[r2SCAN+D3(BJ)] AlP5N5As [No. 187] (remark: doubtful: two programs disagree under rev-vdW-DF2): computed band gap = 0.0 eV
[GFN1-xTB (tight binding)] Mo2NbSnS8 [Amm2]: computed band gap = 0.0 eV
[hybrid DFT (HSE06)] BaBiCuS3 [No. 63]: computed band gap = 2.3 eV
[WC] KAuCl4 [P21/c]: computed band gap = 1.2 eV
[HSEsol] rutile SnO2, (100) in-plane biaxial strain of -0.75%: computed band gap = 2.9 eV [experiment: SnO2 (P42/mnm): band gap 3.5 eV (n-type electrode)]
[r2SCANh] MgSb4O8 [P-1]: computed band gap = 2.7 eV
[hybrid DFT (HSE06)] CsRbK4Cl6 [No. 12]: computed band gap = 6.3 eV
[r2SCANh] In2Se5 [No. 9], -3% [100] uniaxial strain: computed band gap = 2.0 eV
[DFT-PBEsol] TiNb3CN3 [No. 160], (10-10) in-plane biaxial strain of -4.5%: computed band gap = 0.0 eV
[hybrid DFT (HSE06)] VMo5Ge2 [No. 115]: computed band gap = 0.0 eV
[HSE06+D3] C5FeO5 [No. 15], (001) in-plane biaxial strain of -1%: computed band gap = 4.9 eV
[HSEsol] MgAl2TiO6 [No. 164], in the unit cell of MgAl2ZrO6: computed band gap = 1.4 eV
[DD-RSH-CAM] Li4TiS4 [No. 121]: computed band gap = 4.5 eV
[DD-r2SCANH] Na3Mn2BiO6 [C2], +1.5% biaxial strain in the (001) plane: computed band gap = 2.6 eV
[DD-RSH-CAM] NaBaTiBiO6 [No. 216], (001) in-plane biaxial strain of +0.5%: computed band gap = 3.1 eV
[HISS] Ca2SnPbAsP [No. 99]: computed band gap = 0.0 eV
[r2SCAN+rVV10] C18H16Cl2N4O2Se2 [P-1]: computed band gap = 2.1 eV
[HSE06+D3] Zr2PtS6 [No. 162], biaxially strained by +2% in the (0001) plane, cell otherwise fixed: computed band gap = 2.1 eV
[r2SCAN+rVV10] LaGeBi2 [No. 123]: computed band gap = 0.0 eV
[hybrid DFT (HSE06)] CsNa2As [No. 225]: computed band gap = 1.2 eV
[vdW-DF-C09] Ga2TaPO8 [No. 65], P = 6 GPa: computed band gap = 1.2 eV
[hybrid DFT (HSE06)] Hg4P6N12O [I-43m]: computed band gap = 2.4 eV
[HISS] MnO3Cl [No. 36], P = 4 GPa: computed band gap = 3.3 eV
[hybrid DFT (HSE06)] Al3P2Sb [No. 71]: computed band gap = 0.0 eV
[mBEEF] LiHg2InSe2S2 [No. 81], biaxially strained by +2% in the (001) plane, cell otherwise fixed: computed band gap = 1.1 eV
[PBEsol+D3] H2MgF4 [No. 12]: computed band gap = 6.4 eV
[DFT (LDA)] Hf2WSe3Te3 [No. 156]: computed band gap = 0.0 eV
[evGW@r2SCAN] perovskite MgGeO3 [Pnma]: computed band gap = 6.3 eV [experiment: MgGeO3 (Pbca): optical gap 5.68 eV (polycrystal, 295 K, diffuse reflectance)]
[hybrid DFT (HSE06)] Mn3Ge [No. 221], all spins aligned parallel: computed band gap = 0.0 eV [experiment: Mn3Ge (phase not stated): band gap 0 eV (a metal, no gap)]
[MS-B86bl] TeO2 [No. 46]: computed band gap = 2.9 eV [experiment: TeO2 (amorphous): optical gap 3.79 eV (UV optical absorption)]
[rMGGAC] LiTaO2 [No. 194]: computed band gap = 2.3 eV
[hybrid DFT (HSE06)] Sr2CuCrO3S [No. 59], 90° spin spiral: computed band gap = 2.9 eV